First-principles data

- FrLaO2 [#194]: PET-MAD-S 1.6 (machine-learned potential) elastic constant C44 17.54 GPa, Poisson's ratio (Hill average) 0.319, longitudinal speed of sound in a polycrystal 3.962 km/s, transverse speed of sound in a polycrystal 2.043 km/s, elastic Debye temperature 242.6 K
- In3GaS2Se4 [#1]: SevenNet-0+D3(BJ) (machine-learned potential) transverse speed of sound in a polycrystal 1.563 km/s, elastic Debye temperature 175.2 K
- ZrSeTe [#12]: rVV10 lowest optical phonon at the zone centre (negative if imaginary) 62.23 cm⁻¹
- Sr2PCl [#166]: PET-OMat-S (machine-learned potential) shear modulus (Hill average) 17.56 GPa, Young's modulus (Hill average) 43.96 GPa, elastic constant C11 64.01 GPa, elastic constant C12 18.19 GPa, elastic constant C13 16.43 GPa, elastic constant C33 41.59 GPa
- Ni2AgIn3 [#65]: optB88-vdW density of states within about 0.2 eV of the Fermi level 0.510 states/eV per atom
- Cd6HfO8 [#225], lattice parameters set to Ca6HfO8 values: r2SCAN+D3(BJ) (remark: without LO-TO splitting) top optical phonon 592 cm-1
- PtNO2F6 [#65], at 4.5 GPa: HSE06+D3(BJ) largest spin moment on one atom 0.489 μB
- InBiCl6 [#149]: MN12-SX calculated band gap 3.65 eV
- LiHgSeI [#160]: mBJ mean electron mass 0.11 m_e
- SiO2 [#5]: Tersoff (force field) volume 18.7 Å³/atom; vs measured: SiO2 (P3121): volume 12.58 Å³/atom (diffraction)
- LaYGaSi [#38]: HSE06 volume 24.9 Å³/atom
- CoMn [#221]: r2SCAN volume 11.5 Å³/atom
- Br2ICl [#12], biaxially strained by +3% in the (001) plane: TPSSh calculated smallest direct gap 2.100 eV
- Cd2Zn3Se3TeS [#8]: r2SCAN mean electron mass 0.12 m_e
- Ta3Mn2Fe [#123], lattice parameters set to V3Mn2Fe values: LDA net moment 0.00 μB/atom
- ZrTiNi6 [Cmmm]: r2SCAN lattice constant a 5.140 Å, lattice constant b 7.343 Å, lattice constant c 5.164 Å, density 8.371 g/cm³, mean distance to the nearest neighbour 2.520 Å
- Sr2CdBi2 [Cmc21]: r2SCAN+SOC volume 35.7 Å³/atom
- InAsO4 [#141]: PBEsol bulk modulus 140 GPa
- Ba2MgCrO6 [#139], lattice parameters set to Sr2MgCrO6 values: HSE06 calculated smallest direct gap 1.817 eV
- purple plague (AuAl2): r2SCAN volume 18.1 Å³/atom; vs measured: volume 18.00 Å³/atom (diffraction)
- HfRhPtZn [#119]: SOGGA11 density of states within about 0.2 eV of the Fermi level 0.283 states/eV per atom, mean Fermi velocity 7.376 10⁵ m/s, Drude plasma energy (mean over directions) 5.163 eV, Drude plasma energy (in the basal plane) 2.883 eV, Drude plasma energy (along c) 7.959 eV, resistivity times mean free path, ρλ (mean over directions) 14.38 10⁻¹⁶ Ω m²
- CuAu-ordered CuInS2 [#115], biaxially strained by +1% in the (001) plane: r2SCAN energy relative to the unstrained cell 1.049 meV/atom, mean in-plane stress, positive in tension 0.783 GPa
- RbHBrI [#6]: MS0 mean electron mass 0.42 m_e
- CoVO3 [#63]: PBEsol (remark: doubtful) density of states within about 0.2 eV of the Fermi level 0.580 states/eV per atom, spin polarisation near the Fermi level -100 %, largest spin moment on one atom 2.259 μB